Computed values

Task: estimate the DD-PBE0 result for CaH2F4 (Fddd, #70).
Answer: computed maximum gap around the Fermi energy 13.59 eV and computed energy gap between occupied and unoccupied states 13.59 eV

Q: What does PET-OMat-S (machine-learned potential) give for B2Al3N5 (Imm2, #44)?
A: The bulk modulus K is 237 GPa.

Task: estimate the SG4 result for a (10-10)-oriented surface of CaMgIn (P-62m, #189) (6.9 Å slab).
Answer: vacuum work function 2.9 eV

Task: estimate the LAK result for Se-site Br (Br_{Se}) (site 2 of 3) in ordered W0.25Mo0.75Se0.75Te1.25 (P3m1, #156) (on 1 of 9 sublattice sites).
Answer: total spin magnetic moment of the cell 1 μ_B and maximum site-projected spin moment 0.265 μ_B

Task: estimate the DFT-HSE06 result for a (100)-oriented surface of CoAu2Zn5 (I4/mmm, #139) (9.8 Å slab) (remark: doubtful).
Answer: vacuum work function 4.4 eV

Q: What does DFT-PBEsol give for the (100) surface of Sr2SnSb2 (P4/mbm) (16.4 Å film)?
A: The computed band gap is 0.0 eV.

Q: What does HISS give for a (100)-oriented surface of AgBS2 (P21, #4) (13.0 Å slab)?
A: The computed Eg (direct) is 2.789 eV.

Task: estimate the DFT-PBEsol result for a (001)-oriented surface of Mn4CuS8 (F-43m, #216) (9.2 Å slab) (remark: not the ground state; doubtful).
Answer: VBM depth below vacuum 5.4 eV

Task: estimate the BEEF-vdW result for Sn4BiAsP (P21/m, #11).
Answer: computed band gap 0.0 eV

Q: What does DFT-HSE06 give for a (0001)-oriented surface of Mg3Y2Au4 (P-3m1, #164) (9.5 Å slab) (remark: doubtful: it includes the strain energy of another functional's geometry)?
A: The surface energy is 0.7 J m⁻².

Q: What does DFT-HSE06 give for PdTl6 (P4/mmm, #123)?
A: The average DOS within approximately ±0.4 eV of the Fermi level is 0.418 states/eV per atom.

Task: estimate the DFT-PBEsol result for a neutral As-site vacancy (V_{As}) in BaCrNiAs2 (I-4m2, #119) (periodic cell with 25 atoms).
Answer: average nearest-neighbor outward relaxation at the defect site -0.090 angstrom and maximum host-atom displacement 0.252 angstrom

Q: What does r2SCAN+SOC give for SrRhGa6 (P4/mmm)?
A: The average DOS within approximately ±0.4 eV of the Fermi level is 0.320 states/eV per atom.

Q: What does DFT (LDA) give for a (100)-oriented surface of LaAgOSe (P4/nmm, #129) (10.2 Å slab)?
A: The VBM depth below vacuum is 4.0 eV.

Q: What does DFT-r2SCAN give for Al-site Zr (Zr_{Al}) in WAlO4 (C2/m, #12) (on 1 of 6 sublattice sites) (remark: doubtful: the cell's symmetry or starting geometry may have kept it from a lower structure)?
A: The energy of substitution is 0.6 eV.

Task: estimate the DFT (LDA) result for CaPtGeSi2 (I4mm, #107) (remark: doubtful: it includes the strain energy of another functional's geometry).
Answer: formation energy -0.7 eV per atom

Task: estimate the DFT-PBEsol result for a (100)-oriented surface of MnPd10 (C2/m, #12) (13.4 Å slab).
Answer: vacuum work function 4.9 eV

Task: estimate the PET-OMat-S (machine-learned potential) result for Ga7BIn4P8As4 (Fmm2, #42).
Answer: longitudinal sound velocity vl (polycrystalline) 5.098 km s⁻¹, transverse elastic wave velocity in the polycrystal 2.942 km s⁻¹ and θD^el 343.8 K

Task: estimate the DFT-r2SCAN result for ReCr2O6 (P42/mnm, #136).
Answer: maximum site-projected spin moment 2.533 μ_B
As measured, it has an ordered moment of 1.63 μB (for Cr, 2 K, neutron powder diffraction).

Task: estimate the DFT-PBEsol result for MgAu2ZnAl (P3m1).
Answer: average DOS within approximately ±0.2 eV of the Fermi level 0.256 states/eV per atom

Task: estimate the vdW-DF-cx result for a (10-10)-oriented surface of TaIrCo (P63/mmc, #194) (7.3 Å slab).
Answer: vacuum work function 3.9 eV

Task: estimate the HISS result for Ca2Ni3AlSi4 (P-4m2, #115).
Answer: average DOS within approximately ±0.4 eV of the Fermi level 0.284 states/eV per atom

Task: estimate the DFT-PBEsol result for a (11-20)-oriented surface of Ti3AgS6 (R-3, #148) (11.7 Å slab).
Answer: average DOS within approximately ±0.2 eV of the Fermi level 0.343 states/eV per atom

Q: What does DFT-PBEsol give for a neutral Co antisite on the Hf site (Co_{Hf}) in HfFeCo4 (F-43m, #216) (periodic cell with 24 atoms)?
A: The average DOS within approximately ±0.4 eV of the Fermi level is 1.191 states/eV per atom, the spin polarization near EF is -57.46 %, the total spin magnetic moment of the cell is 34.21 μ_B and the maximum site-projected spin moment is 2.807 μ_B.

Task: estimate the GAM result for a (100)-oriented surface of ordered PbS0.2Te0.8 (C2/m, #12) (12.9 Å slab).
Answer: electron affinity (EA) 3.8 eV

Task: estimate the DFT-HSE06 result for a (001)-oriented slab of Sr2Sn (≈10 Å thick, Sr → Ba substitution at the outermost Sr sites).
Answer: computed Eg (direct) 0.481 eV

Task: estimate the DFT (LDA) result for Sb-site Pb (Pb_{Sb}) (next to 3 Cd and 1 Sb) in Cd3Tl2Sb3 (P-1, #2) (on 1 of 12 sublattice sites).
Answer: computed energy gap between occupied and unoccupied states 0.000 eV

Q: What does DFT-HSE06 give for Hf2NbZr3GeSi2 (Amm2, #38)?
A: The computed band gap is 0.0 eV.

Q: What does HSE03+SOC give for NbB3 (C2/c, #15)?
A: The average DOS within approximately ±0.4 eV of the Fermi level is 0.205 states/eV per atom.

Q: What does MACE-MPA-0 (machine-learned potential) give for a (010)-oriented surface of cadmium(II) telluride (Pbca, #61) (4.6 Å slab)?
A: The surface energy is 0.1 J m⁻².

Task: estimate the SevenNet-0 (machine-learned potential) result for a neutral O-site vacancy (V_{O}) (site 4 of 4) in monazite-type lanthanum orthoarsenate (P21/c, #14) (vs. pure elements, 24 atoms/cell).
Answer: E_f 2.1 eV

Task: estimate the DFT-r2SCAN result for In-site Pb (Pb_{In}) in SrPtIn (P31m, #157) (on 1 of 9 sublattice sites).
Answer: lattice parameter a 7.702 angstrom, length of lattice vector c 4.305 angstrom, ⟨d⟩ from the doped site to its 12 NNs 3.277 angstrom and per-atom volume change ΔV/V0 0.524 %